Computed values

Formula  Space group  Case  Theory  Remark  Result  measured
Na2O  Pnma  -  DFT (r2SCAN)  -  formation energy -1.30 eV/atom  Na2O (Fm-3m): formation enthalpy -418 kJ/mol, or -1.444 eV/atom (298 K, NIST-JANAF thermochemical tables)
VMo  Cmmm  -  DFT (r2SCAN)  -  density of states within about 0.4 eV of the Fermi level 0.901 states/eV per atom  -
Heusler NbCo₂Al  -  sheared by +4.5% between the [001] and [110] axes  DFT (r2SCAN)  -  density of states within about 0.2 eV of the Fermi level 0.215 states/eV per atom; mean Fermi velocity 4.466 10⁵ m/s; spin polarisation near the Fermi level 99.93 %; largest spin moment on one atom 1.190 μB; energy relative to the unstrained cell 11.14 meV/atom; shear stress 6.072 GPa  unstrained NbCo2Al (Fm-3m): ordered moment 0.67 μB (for Co)
SrGeNb2O8  C2/m  -3% biaxial strain in the (001) plane  hybrid DFT (HSE06)  -  calculated band gap 5.59 eV  -
TiVNi  I4mm  on the lattice of TiNbNi  DFT (r2SCAN)  -  resistivity times mean free path, ρλ (in the basal plane) 13.51 10⁻¹⁶ Ω m²; resistivity times mean free path, ρλ (along c) 18.68 10⁻¹⁶ Ω m²  -
hexagonal ordered Mg₀.₇₅Zn₀.₂₅O  P-6m2  -  WC  -  volume 11.3 Å³/atom  -
monoclinic ordered Zr₀.₅Hf₀.₅SeTe  P2/m  -  rev-vdW-DF2  -  lowest optical phonon at the zone centre (negative if imaginary) 58.84 cm⁻¹  -
Pt3SSe2Te3  P3m1  +3% uniaxial strain along [1-100], other dimensions held  rVV10  -  lowest optical phonon at the zone centre (negative if imaginary) 22.07 cm⁻¹  -
AlGaP2  P-4m2  3 + 3 superlattice  DFT (LDA)  -  volume 20.1 Å³/atom  -
Ir6Zn3ZrAl2  Immm  +1.5% biaxial strain in the (100) plane, other dimensions held  DFT (r2SCAN)  without LO-TO splitting  highest zone-center phonon 304 cm-1  -
orthorhombic ordered Mg₀.₅Hg₀.₅Te  Amm2  -  SOGGA  -  electron effective mass 0.09 m_e  -
tetragonal VIr₂Rh  P4/mmm  ε_biax = +2% in the (110) plane, all other strains zero  PET-OMAD-S (machine-learned potential)  without LO-TO splitting  highest zone-center phonon 201 cm-1  -
cubic VRhGe  F-43m  -  DFT-PBEsol  without LO-TO splitting  highest zone-center phonon 259 cm-1  -
tetragonal Ti₄Pt₄In₂BiSb  I-4  -  DFT-PBEsol  -  hole mass (harmonic mean over directions) 0.761 m_e; shear modulus (Hill average) 52.34 GPa; Young's modulus (Hill average) 139.8 GPa; highest zone-centre vibration of the computed cell 257.9 cm⁻¹; energy of mixing from Ti2Pt2InSb and Ti2Pt2InBi in the I-42d structure 0.698 meV/atom; Poisson's ratio (Hill average) 0.336  -
NbWGe2Si2  C2/m  -  PET-MAD-S 1.6 (machine-learned potential)  -  shear modulus (Hill average) 147.4 GPa; Young's modulus (Hill average) 340.3 GPa; Poisson's ratio (Hill average) 0.155; longitudinal speed of sound in a polycrystal 6.343 km/s; transverse speed of sound in a polycrystal 4.054 km/s; elastic Debye temperature 540.7 K  -
monoclinic Li₃NbO₄  C2/m  -  DFT-PBEsol  -  formation energy -2.47 eV/atom  -